Computed values

crystal	symmetry	experimental value	theory	volume [Å³/atom]
tetragonal Sr<sub>2</sub>Ir<sub>3</sub>ZnGe<sub>4</sub>	No. 115	-	r2SCAN	19
tetragonal Fr<sub>4</sub>Mn<sub>3</sub>F<sub>10</sub>	No. 139	-	r2SCAN+U	18
orthorhombic Y<sub>2</sub>Mg<sub>7</sub>	No. 63	-	r2SCAN	25
monoclinic Ag<sub>4</sub>GaAl<sub>8</sub>	No. 6	-	r2SCAN	17
tetragonal HfAgAu	No. 123	-	r2SCAN	18
C13H14CdCl2N2	P2/c	-	r2SCAN+rVV10	10
monoclinic YPu<sub>2</sub>F<sub>8</sub>	No. 12	-	r2SCAN	17
tetragonal SrGe<sub>2</sub>As<sub>2</sub>	No. 105	-	r2SCAN+rVV10	25
rhombohedral ZnPt<sub>3</sub>O<sub>8</sub>	No. 166	-	r2SCAN+rVV10	12
orthorhombic Mg<sub>2</sub>Pt<sub>5</sub>Sn	No. 55	-	r2SCAN	16
monoclinic Ba<sub>8</sub>Ni<sub>2</sub>Au	No. 12	-	r2SCAN	49
CaCO<sub>3</sub>-IIIb	No. 2	CaCO3 (R-3c): volume = 12.29 Å³/atom (298 K, diffraction)	r2SCAN	12
triclinic CoMn<sub>7</sub>(PO<sub>4</sub>)<sub>12</sub>	No. 1	-	r2SCAN+U	12
monoclinic Tl<sub>2</sub>CdNp<sub>3</sub>O<sub>12</sub>	No. 12	-	r2SCAN+U	19
monoclinic Ta<sub>2</sub>Ir<sub>2</sub>SnSi	No. 6	-	r2SCAN	19
tetragonal CrCo<sub>5</sub>P	No. 123	-	r2SCAN	11